DFT results

According to PET-MAD-S 1.6 (machine-learned potential), Sc<sub>2</sub>AlN<sub>3</sub> [Immm] has a B<sub>0</sub> of 211 GPa.
At the PET-OMat-S (machine-learned potential) level, ZnIn<sub>2</sub>S<sub>4</sub> [Aem2] shows a B<sub>0</sub> of 33 GPa.
At the GFN1-xTB (tight binding) level, Ge3C [P3m1] shows a B<sub>0</sub> of 95 GPa.
At the GGA-PBEsol level, HfSi<sub>2</sub>GeO<sub>8</sub> [Pm] shows a B<sub>0</sub> of 28 GPa.
At the PET-OMat-S (machine-learned potential) level, Fe<sub>2</sub>Co<sub>3</sub>Pt<sub>3</sub> [P-4m2] shows a B<sub>0</sub> of 97 GPa.
At the MACE-MPA-0 (machine-learned potential) level, Fe3Cu4In [Pmmm] shows a B<sub>0</sub> of 126 GPa.
Experiment gives NbN (Fm-3m) a bulk modulus of 319 GPa (on a polycrystal). At the r2SCAN+SOC level, delta-NbN shows a B<sub>0</sub> of 325 GPa.
As measured, InSb (F-43m) has a bulk modulus of 46.9 GPa (298 K, from single-crystal elastic constants). According to r²SCAN, wurtzite InSb has a B<sub>0</sub> of 42 GPa.